DFT-r2SCAN gives Sn4CdSe2Te3 [R3m] a volume of 29.5 Å³/atom. r2SCAN+rVV10 predicts that hexagonal CoAuO2 [P6_3/mmc] has a volume of 10.8 Å³/atom. DFT-PBEsol predicts that orthorhombic NiVAs [Pnma] (uniaxial [100] strain of +1%) has a volume of 12.6 Å³/atom. PET-OMAD-S (machine-learned potential) gives orthorhombic SnAg [Cmmm] a volume of 23.2 Å³/atom. DFT-r2SCAN predicts that orthorhombic RhNb8 [Fmmm] has a volume of 17.4 Å³/atom. SevenNet-0 (machine-learned potential) gives trigonal AlGa4BAs6 [P3m1] a volume of 21.8 Å³/atom. DFT-PBEsol gives hexagonal TlPdY [P-62m] a volume of 21.6 Å³/atom. When it is measured, the volume is 21.67 Å³/atom (diffraction). DFT-PBEsol predicts that rhombohedral LiRu2Mn [R-3m] (at 6 GPa) has a volume of 11.5 Å³/atom. r2SCAN+D3(BJ) predicts that orthorhombic carbon diselenide [Pbcn] has a volume of 29.7 Å³/atom. GFN1-xTB (tight binding) gives rhombohedral Ga5N4P [R3m] a volume of 15.0 Å³/atom. DFT-PBEsol gives tetragonal NbMo4N4 [I4/m] a volume of 10.6 Å³/atom. DFT-PBEsol gives trigonal VTiCSi [P-3m1] a volume of 11.8 Å³/atom.